DFT results

- ScAuO₂ (R3̄m, No. 166), +3% biaxial strain in the (0001) plane, other dimensions held: mBJ theoretical bandgap 2.48 eV
- MgHg₅S₂Te₄ (P3m1, No. 156): DFT (PBEsol) lowest optical phonon frequency at Γ (imaginary shown as negative) 12.84 cm^-1
- SrTiF5 (C2/c), at 3 GPa: r2SCAN+D3(BJ) magnetic moment per atom 0.14 μB/atom
- Mg₅CdO₆ (P3̄m1, No. 164): DD-r2SCANH theoretical bandgap 5.62 eV
- MgCdZnS3 (Cm): r2SCAN meta-GGA (remark: without LO-TO splitting) highest-frequency Γ mode without LO–TO splitting 351 cm^-1
- TaPt₈ (I4/mmm, No. 139), +1.6% uniaxial strain along [100]: HSE12 theoretical bandgap 0.00 eV
- Al₂C₃N₆ (R3̄c, No. 167): MS-PBEl theoretical lowest direct band-gap energy E_dir 3.404 eV
- SrSiO3 (Pm-3m), at 15 GPa: PET-OMat-S (machine-learned potential) mean atomic volume 9.5 Å3/atom [expt.: SrSiO3 (C2/c) at ambient pressure: volume = 14.92 Å³/atom (293 K, diffraction)]
- Zr₃VO (Pm3̄m, No. 221): r2SCAN meta-GGA theoretical bandgap 0.00 eV
- BeCdGeSO₃ (P1, No. 1): HSE06 hybrid DFT theoretical bandgap 3.36 eV
- Si₄C₃Ge (P4̄3m, No. 215): r2SCAN meta-GGA mean atomic volume 12.7 Å3/atom
- wurtzite ZnTe (P6₃mc, No. 186), +1.2% biaxial strain in the (10-10) plane: PET-MAD-S 1.6 (machine-learned potential) mean atomic volume 29.0 Å3/atom [expt.: unstrained ZnTe (P63mc): volume = 27.59 Å³/atom (diffraction)]
- Ga4AlN5 (I-4): DFT-LDA mean atomic volume 11.0 Å3/atom
- WCu2Al (P4mm): rSCAN mean atomic volume 13.3 Å3/atom
- RuAl₂ (I4/mmm, No. 139), -2.25% uniaxial strain along [110], other dimensions held: MACE-MPA-0 (machine-learned potential) lowest optical phonon frequency at Γ (imaginary shown as negative) 238.9 cm^-1
- Ta₂MnVPt₄ (Cmmm, No. 65): MS-B86bl density of states within about 0.2 eV of the Fermi energy 0.660 states/eV per atom, DOS spin polarization near EF -12.28 %, maximum spin magnetic moment on a single atom 3.227 μ_B
- CdO (I4/m): DD-r2SCANH theoretical bandgap 2.16 eV [expt.: CdO (Fm-3m): optical gap = 2.5 eV]
- SrPbAlTaO6 (F-43m): vdW-DF2 elastic-constant Debye temperature TD 480.9 K
- SiBiSe₃ (P3̄1m, No. 162), on the lattice of SiBiTe3: rVV10 lowest optical phonon frequency at Γ (imaginary shown as negative) 29.22 cm^-1
- Rb₃Li₂I₅ (Immm, No. 71): r2SCAN+D3(BJ)-ATM formation energy -1.77 eV/atom
- CdAl₄N₄Te (R3m, No. 160): HSE06 hybrid DFT formation energy -1.02 eV/atom
- Cd₃ZnS₄ (R3m, No. 160): r2SCAN+SOC (remark: doubtful: it includes the strain energy of another functional's geometry) formation energy -0.84 eV/atom
- half-Heusler NaMgP: rSCAN mean atomic volume 21.1 Å3/atom
- TiCuAl₄ (Amm2, No. 38): r2SCAN meta-GGA calculated density 4.095 g/cm3, average nearest-neighbor distance 2.698 Å, a-axis length 3.850 Å, length of lattice vector b 3.912 Å, cell parameter along the c axis 11.81 Å, ⟨d⟩ from the Cu site to its 12 NNs 2.739 Å
- NiCrF6 (R-3): HSE06 hybrid DFT theoretical lowest direct band-gap energy E_dir 2.782 eV, maximum spin magnetic moment on a single atom 1.817 μ_B
- TiCu₄ (I4/m, No. 87): HSEsol density of states within about 0.2 eV of the Fermi energy 0.349 states/eV per atom
- Cu₃SbS₄ (P4̄3m, No. 215): DFT (PBEsol) density of states within about 0.2 eV of the Fermi energy 0.283 states/eV per atom
- Al4PAs3 (P-4m2), +3% biaxial strain in the (001) plane: DFT (PBEsol) (remark: without LO-TO splitting) highest-frequency Γ mode without LO–TO splitting 403 cm^-1
- Li₂InGaTe₄ (I4̄, No. 82), at 8 GPa: HSEsol mean atomic volume 25.5 Å3/atom
- InGa2N2As (Imm2), +1.5% biaxial strain in the (001) plane: HSE06 hybrid DFT density of states within about 0.2 eV of the Fermi energy 0.066 states/eV per atom, strain energy Es 3.102 meV/atom, average in-plane stress (tensile positive) 2.070 GPa
- LaSbAs (P6̄m2, No. 187): DFT (PBEsol) formation energy -0.75 eV/atom
- LaAgAlIn (F4̄3m, No. 216): PBEsol+D3(BJ) theoretical bandgap 0.00 eV